Computed values

YBO3 in P21
functional: DFT-r2SCAN
mean atomic volume: 10.5 Å^3/atom
measured: YBO3 (Cmcm): volume = 10.89 Å³/atom (diffraction)

rhombohedral CsLiMgH₄ in R3m, No. 160
functional: DFT-r2SCAN
mean atomic volume: 14.8 Å^3/atom

Fe4Be23B4 in R-3m
functional: DFT-r2SCAN
mean atomic volume: 7.5 Å^3/atom

In2SiS5 in P1
functional: r2SCAN+rVV10
mean atomic volume: 24.5 Å^3/atom

hexagonal Be₄SiN₄ in P6₃mc, No. 186
functional: DFT-r2SCAN
mean atomic volume: 7.5 Å^3/atom

tetragonal MoSbO₄ in I4₁md, No. 109
functional: DFT-HSE06
mean atomic volume: 11.8 Å^3/atom

triclinic RhBF₆ in P1̄, No. 2
functional: DFT-r2SCAN
mean atomic volume: 12.2 Å^3/atom

monoclinic CoSbO₃ in P2₁/c, No. 14
functional: r2SCAN+U+rVV10
mean atomic volume: 12.1 Å^3/atom